Compound	Symmetry	Case	Method	Volume [Å³ per atom]	experiment
ScTaO4	Pc	+2% biaxial strain in the (010) plane	SevenNet-0 (machine-learned potential)	11	-
rock-salt NbC	Fm-3m	-	DFT-PBEsol	11	volume = 11.16 Å³/atom (diffraction)
ordered PbS0.5Se0.5	P4/mmm	-1% uniaxial strain parallel to [001]	DFT-PBE	28	-
NaCuI2	R-3m	-	DFT-PBEsol	27	-
In2GaSe3	Immm	-	DFT-PBE	25	-
GaAlO3	R3c	-3% biaxial strain in the (0001) plane	DFT-PBE	9	-
Zn2SnSiO6	R3	-1.2% isotropic strain within the (0001) plane	DFT-PBE	10	-
InAlO3	R32	-	DFT-PBEsol	11	-